Calculated properties

SevenNet-l3i5 (machine-learned potential) gives orthorhombic Mg2GaSi in Amm2 a bulk modulus K of 58 GPa.
TASK predicts that triclinic Au2SbAsS4 in P1 (-3% biaxial strain in the (010) plane, other dimensions held) has a calculated smallest direct gap of 2.154 eV.
r2SCAN predicts that monoclinic Au2AgNiIn2 in C2 (+3% biaxial strain in the (010) plane, other dimensions held) has a D(E) averaged from about 0.2 eV below to about 0.2 eV above EF of 0.420 states/eV per atom, a strain-induced change in total energy of 19.54 meV atom⁻¹ and a mean in-plane stress σ∥ (positive = tensile) of 5.195 GPa.
MACE-MPA-0 (machine-learned potential) gives orthorhombic NiSbO2 in C2221 (+1% uniaxial strain along [100]) (remark: doubtful: it relaxed to a cell whose proportions differ from the given one's by over 8%) a V/N of 16 Å³ per atom.
HSE06 gives tetragonal Cs2NaInBr5Cl in I4mm (remark: doubtful: it includes the strain energy of another functional's geometry) a Cs2NaInCl6–Cs2NaInBr6 mixing energy (Fm-3m endmembers as reference) of 2.041 meV atom⁻¹.
r2SCAN+rVV10 predicts that trigonal ordered Hf0.5Ti0.5SnC2 in P3m1 has a calculated energy band gap of 1.3 eV.
Stillinger-Weber (force field) gives Cd5SSe4 in R3m (remark: without LO-TO splitting) a top zone-centre optical mode of 358 1/cm.
TM predicts that cubic Ti5Rh3 in Im-3m (remark: doubtful: it includes the strain energy of another functional's geometry) has an E_form of -0.6 eV atom⁻¹.
AM05 gives dhcp Pd an average vF of 2.337 10⁵ m/s and an energy relative to the face-centred cubic (fcc) structure of 15.03 meV atom⁻¹.
PBE0+SOC predicts that monoclinic PbSn2Te2Se in C2 (remark: doubtful: the cells may differ in a second way, such as a distortion that only some of them made, so their differences needn't come from the stated change) has a calculated energy band gap of 0.9 eV.
PBEsol gives orthorhombic ZrNbN2 in Pmma (on the lattice of TaNbN2) a calculated energy band gap of 0.0 eV.
LDA gives cubic NbNi5 in F-43m (at 6 GPa) a V/N of 11 Å³ per atom.
PBEsol0 predicts that orthorhombic Cu2O3 in Fdd2 has a calculated energy band gap of 2.4 eV.
SevenNet-l3i5 (machine-learned potential) predicts that cubic LiSr4B3N6 in Im-3m has a V/N of 15 Å³ per atom. As measured, LiSr4B3N6 (Im-3m) has a volume of 14.80 Å³/atom (diffraction).
MACE-MPA-0 (machine-learned potential) gives tetragonal MnFe2Co3 in P4/mmm an E_form of 0.0 eV atom⁻¹.
WC predicts that orthorhombic LaAuSe2 in Pnnm (remark: without LO-TO splitting) has a top zone-centre optical mode of 222 1/cm.